Computed values

Formula  Space group  System  Functional  Remark  Computed band gap [eV]  experiment
PmLuO3  Cm  -  HSE06  4f levels left out  5.02  -
BaBeF4  I41/a  -  r2SCAN0  -  11.14  -
CdPt3O6  Cmmm  -  HSE06  -  1.24  -
CaF2·5H2O  P1  -  an optimally tuned hybrid  -  10.72  -
LiBO2  Pna21  -  HSE06  -  10.01  LiBO2 (P21/c): optical gap = 7.56 eV (vacuum-UV transmission cutoff)
AgTeS  Cc  -  HSE06  -  1.57  -
Na3AlF6  Fm-3m  -  HSE06  -  8.33  -
Cl2O3  P21  start: r²SCAN  GW (G₀W₀@r2SCAN)  -  4.94  -
Sr2MgAs2  Cmc21  -  HSE06  -  1.84  -
Mg2Au4ZnPb  P63/mmc  -  r2SCAN  -  0.00  -
LuBiTe3  R3m  -  HSE06  -  1.42  -
Sr4MgRe2O12  R-3m  -  HSE06  -  3.20  -
Y2NbReN6  Pc  -  r2SCAN  -  1.43  -
Cu2S  P-3m1  -  r2SCAN+rVV10  -  0.00  Cu2S (phase not stated): band gap = 1.2 eV (0 K)
K2NiBr6  P63mc  -  HSE06  -  1.15  -
La2ThO3I3  C2/m  -  HSE06  -  0.00  -